DFT results

LDA gives In2NSb (P-4m2) a single-crystal elastic constant C44 of 16.45 GPa. MACE-MPA-0 (machine-learned potential) predicts that PdCuSnBi (P3m1) has a single-crystal elastic constant C44 of 29.45 GPa, an isotropic Poisson ratio (VRH) of 0.369, a longitudinal sound velocity v_l (polycrystalline) of 3.247 km/s, a v_t (polycrystal) of 1.480 km/s and a Debye temperature from elastic constants of 179.2 K. SevenNet-0 (machine-learned potential) gives RuCoNi2Al4 (R-3m) a single-crystal elastic constant C44 of 37.89 GPa, an isotropic Poisson ratio (VRH) of 0.378, a longitudinal sound velocity v_l (polycrystalline) of 6.034 km/s, a v_t (polycrystal) of 2.669 km/s and a Debye temperature from elastic constants of 387.4 K. PBEsol gives Al2AsBi (P-4m2) a single-crystal elastic constant C44 of 35.57 GPa, an isotropic Poisson ratio (VRH) of 0.274, a longitudinal sound velocity v_l (polycrystalline) of 4.268 km/s, a v_t (polycrystal) of 2.381 km/s and a Debye temperature from elastic constants of 261.3 K. SevenNet-0+D3(BJ) (machine-learned potential) predicts that Na2TaNbO6 (R3) has a single-crystal elastic constant C44 of 46.07 GPa. PBE+D3(BJ) gives Mg3Ag2Se4 (P-43m) a single-crystal elastic constant C44 of 2.19 GPa, an isotropic Poisson ratio (VRH) of 0.458, a longitudinal sound velocity v_l (polycrystalline) of 3.527 km/s, a v_t (polycrystal) of 0.977 km/s and a Debye temperature from elastic constants of 112.6 K. PBEsol gives GaCu2 (I4/mmm) a single-crystal elastic constant C44 of 73.23 GPa. PBE predicts that CaF2-type cobalt disilicide has a single-crystal elastic constant C44 of 86.42 GPa, an isotropic Poisson ratio (VRH) of 0.336, a longitudinal sound velocity v_l (polycrystalline) of 7.330 km/s, a v_t (polycrystal) of 3.644 km/s and a Debye temperature from elastic constants of 520.2 K. Measurements on it find a C44 of 84 GPa (single crystal, 298 K, ultrasonic) and a Debye temperature of 510 K. SevenNet-l3i5 (machine-learned potential) gives LuPd4P2 (P42/mnm) a single-crystal elastic constant C44 of 28.22 GPa, an isotropic Poisson ratio (VRH) of 0.414, a longitudinal sound velocity v_l (polycrystalline) of 4.053 km/s, a v_t (polycrystal) of 1.552 km/s and a Debye temperature from elastic constants of 207.0 K. MACE-MPA-0 (machine-learned potential) predicts that MgHgZn2O4 (P3m1) has a single-crystal elastic constant C44 of 5.39 GPa, an isotropic Poisson ratio (VRH) of 0.422, a longitudinal sound velocity v_l (polycrystalline) of 4.436 km/s, a v_t (polycrystal) of 1.625 km/s and a Debye temperature from elastic constants of 229.9 K. PET-OMat-S (machine-learned potential) predicts that FeCo3Ni (R3m) has a single-crystal elastic constant C44 of 62.43 GPa, an isotropic Poisson ratio (VRH) of 0.305, a longitudinal sound velocity v_l (polycrystalline) of 5.573 km/s, a v_t (polycrystal) of 2.954 km/s and a Debye temperature from elastic constants of 442.0 K. PET-OMat-S (machine-learned potential) gives In2GaNAs2 (P3m1) a single-crystal elastic constant C44 of 21.66 GPa. r2SCAN predicts that rock salt columbium carbide (Fm-3m) has a single-crystal elastic constant C44 of 171.0 GPa, an isotropic Poisson ratio (VRH) of 0.232, a longitudinal sound velocity v_l (polycrystalline) of 8.746 km/s, a v_t (polycrystal) of 5.169 km/s and a Debye temperature from elastic constants of 756.4 K. When it is measured, the C44 is 150 GPa (rock salt, single crystal), the Poisson's ratio is 0.22 (298 K) and the Debye temperature is 761 K (calorimetric, per gram-atom basis, average or preferred value, low-temperature heat capacity). PBEsol gives Ti (Fm-3m) a single-crystal elastic constant C44 of 59.64 GPa, an isotropic Poisson ratio (VRH) of 0.355, a longitudinal sound velocity v_l (polycrystalline) of 5.900 km/s, a v_t (polycrystal) of 2.798 km/s and a Debye temperature from elastic constants of 367.0 K. As measured, Ti (P63/mmc) has a longitudinal speed of sound of 6260 m/s (293 K), a transverse speed of sound of 3.11 km/s (polycrystal, 293 K) and a Debye temperature of 425 K (calorimetric, low-temperature specific heat). As measured, Ti (hcp, P63/mmc) has a Poisson's ratio of 0.34. PBE predicts that InGaSb2 (P3m1) (remark: doubtful) has a single-crystal elastic constant C44 of 18.57 GPa, an isotropic Poisson ratio (VRH) of 0.261, a Vickers hardness (empirical model) of 3.407 GPa, a longitudinal sound velocity v_l (polycrystalline) of 3.612 km/s, a v_t (polycrystal) of 2.055 km/s and a Debye temperature from elastic constants of 211.5 K. PBE gives Mg4CGe (P4/mmm) (remark: doubtful: the cell is unstable against strain in DFT) a single-crystal elastic constant C44 of 5.15 GPa and an isotropic Poisson ratio (VRH) of 0.326. SevenNet-0 (machine-learned potential) predicts that CsTlPb2F6 (R3) has a single-crystal elastic constant C44 of 13.07 GPa, an isotropic Poisson ratio (VRH) of 0.348, a longitudinal sound velocity v_l (polycrystalline) of 2.539 km/s, a v_t (polycrystal) of 1.227 km/s and a Debye temperature from elastic constants of 145.3 K. SevenNet-l3i5 (machine-learned potential) gives Ge3Si2C (I-4m2) a single-crystal elastic constant C44 of 48.00 GPa, an isotropic Poisson ratio (VRH) of 0.336, a Vickers hardness (empirical model) of 5.021 GPa, a longitudinal sound velocity v_l (polycrystalline) of 5.608 km/s, a v_t (polycrystal) of 2.785 km/s and a Debye temperature from elastic constants of 352.0 K. MACE-MPA-0 (machine-learned potential) gives PbZrO2Se (P4/mmm) a single-crystal elastic constant C44 of 19.79 GPa. PBEsol predicts that Ta (elemental tantalum) (Im-3m) has a single-crystal elastic constant C44 of 77.12 GPa, an unscreened plasma energy averaged over polarisation directions of 9.114 eV, a mean ρ_0 × λ over crystal directions of 4.117 10⁻¹⁶ Ω m², an isotropic Poisson ratio (VRH) of 0.349, a longitudinal sound velocity v_l (polycrystalline) of 4.225 km/s and a v_t (polycrystal) of 2.035 km/s. Experimentally, Ta (Im-3m) has a C44 of 82 GPa (bcc), a plasma energy of 6.2 eV, a Poisson's ratio of 0.35 (bcc, soft annealed), a longitudinal speed of sound of 4.14 km/s and a transverse speed of sound of 2036 m/s (293 K). MACE-MPA-0 (machine-learned potential) predicts that ZrGeTe (P4/nmm) (remark: doubtful: it relaxed to a cell whose proportions differ from the given one's by over 8%) has a single-crystal elastic constant C44 of 72.36 GPa, an isotropic Poisson ratio (VRH) of 0.198, a longitudinal sound velocity v_l (polycrystalline) of 4.908 km/s, a v_t (polycrystal) of 3.011 km/s and a Debye temperature from elastic constants of 355.2 K. LDA predicts that Cu (Fm-3m) has a single-crystal elastic constant C44 of 110.5 GPa, an isotropic Poisson ratio (VRH) of 0.341, a longitudinal sound velocity v_l (polycrystalline) of 5.499 km/s, a v_t (polycrystal) of 2.700 km/s and a Debye temperature from elastic constants of 408.0 K. As measured, it has a C44 of 75.6 GPa (cubic, single crystal), a Poisson's ratio of 0.34 (polycrystal, 295 K), a longitudinal speed of sound of 4.76 km/s (293 K, ultrasonic), a transverse speed of sound of 2.26 km/s (293 K, isotropic solid) and a Debye temperature of 315 K (fcc). PBEsol predicts that Hg2SSe (P3m1) (remark: doubtful) has a single-crystal elastic constant C44 of 12.10 GPa, an isotropic Poisson ratio (VRH) of 0.382, a longitudinal sound velocity v_l (polycrystalline) of 3.067 km/s, a v_t (polycrystal) of 1.342 km/s and a Debye temperature from elastic constants of 149.9 K. PET-OMat-S (machine-learned potential) gives CoCu2Al (R-3m) a single-crystal elastic constant C44 of 47.48 GPa, an isotropic Poisson ratio (VRH) of 0.348, a longitudinal sound velocity v_l (polycrystalline) of 5.308 km/s, a v_t (polycrystal) of 2.562 km/s and a Debye temperature from elastic constants of 370.5 K.